{"compound": "tetragonal TaZnTl2", "space_group": "No. 123", "method": "MACE-MPA-0 (machine-learned potential)", "shear modulus (Hill average) [GPa]": 22.30, "Young's modulus (Hill average) [GPa]": 62.27, "elastic constant C11 [GPa]": 118.6, "elastic constant C12 [GPa]": 75.94, "elastic constant C13 [GPa]": 103.0, "elastic constant C33 [GPa]": 135.0}
{"compound": "tetragonal ordered Cs0.25K0.25Na0.5CdP", "space_group": "No. 107", "method": "DFT (PBEsol)", "formation energy [eV per atom]": -0.30}
{"compound": "monoclinic ordered KFeAl0.5Ga0.5H6", "space_group": "No. 5", "system": "+3% (001) biaxial strain, out-of-plane dimension fixed", "method": "r2SCANh", "calculated band gap [eV]": 2.81}
{"compound": "rhombohedral Ga4Al3P3Sb4", "space_group": "No. 160", "system": "-0.8% equibiaxial strain in (0001)", "method": "r2SCAN meta-GGA", "strain normal to the (0001) plane [%]": 0.377}
{"compound": "Sr2LuFeO6", "space_group": "Fm-3m", "method": "vdW-DF2", "shear modulus (Hill average) [GPa]": 58.45, "Young's modulus (Hill average) [GPa]": 153.3, "elastic constant C11 [GPa]": 219.7, "elastic constant C12 [GPa]": 93.15, "elastic constant C44 [GPa]": 55.44, "largest spin moment on one atom [μB]": 2.296}
{"compound": "tetragonal UMn2Ge2", "space_group": "No. 139", "system": "+3.6% equibiaxial strain in (001)", "method": "DFT (PBEsol)", "calculated band gap [eV]": 0.00, "lab value": "unstrained UMn2Ge2 (I4/mmm): band gap = 0 eV (a metal, no gap)"}
{"compound": "tetragonal ordered Pd2AgZn0.5Hg0.5", "space_group": "No. 123", "method": "rMS-RPBEl", "volume [Å³ per atom]": 15.9}
{"compound": "EuAg", "space_group": "Pnma", "method": "r2SCAN meta-GGA", "density of states within about 0.4 eV of the Fermi level [states/eV per atom]": 2.148, "spin polarisation near the Fermi level [%]": 78.60, "shear modulus (Hill average) [GPa]": 15.42, "Young's modulus (Hill average) [GPa]": 40.50, "largest spin moment on one atom [μB]": 6.994, "Poisson's ratio (Hill average)": 0.314}